Computed values

formula; symmetry; system; theory; remark; result; experiment
Fe3Al2Si3; P-1; -; GW (G0W0 from r2SCAN); -; calculated band gap 0.52 eV; band gap 0.18 eV (polycrystal, Arrhenius plot of resistivity)
BaTi2O5; Pnma; interstitial Ba; r2SCAN with HSE06 band edges; further charges may be stable; "transition level above valence band (+2/+1) 3.87 eV; transition level below conduction band (+2/+1) 0.67 eV"; -
hexagonal LaBr3; -; on the r2SCAN+rVV10 structure; G0W0 from r2SCAN, plus r2SCAN's shift by spin-orbit coupling; -; calculated least direct gap 5.35 eV; band gap 5.9 eV
MnCo4Ga3; Pmmm; -; r2SCAN+SOC; -; "magnetic anisotropy constant 0.35 MJ/m³; magnetic anisotropy energy 0.041 meV per magnetic atom; magnetic anisotropy field 1.4 T; magnetic hardness parameter 1.06; bound on the energy product 78 kJ/m³"; -
Cu2Cr3TiS8; R-3m; -; r2SCAN+SOC; -; "orbital moments (spins along c, Cr) -0.016 μB; orbital moments (spins along a, Cr) -0.017 μB"; -
amorphous Ti–O (33.3 at.% Ti and 66.7 at.% O); -; Pd incorporated on the Ti site, mean over sites; r²SCAN; "the same calculation in HSE06 failed its lab check; a learned potential made the glass"; "transition level above valence band (-1/-2) 1.53 eV; transition level above valence band (-2/-3) 2.63 eV; transition level above valence band (-3/-4) 2.88 eV"; -
orthorhombic zinc germanium nitride (100)/6H silicon carbide (0001)B junction; -; -; r2SCAN+rVV10 with HSE06 band edges; -; "valence offset (film less substrate) -0.08 eV; conduction offset (film less substrate) 0.27 eV"; -
Rb2Hg2PdBr4Cl4; C2/m; -; r2SCAN+rVV10; -; "field gradient Vzz (Hg) -47.9 ×10²¹ V/m²; field gradient's asymmetry (Hg) 0.26"; -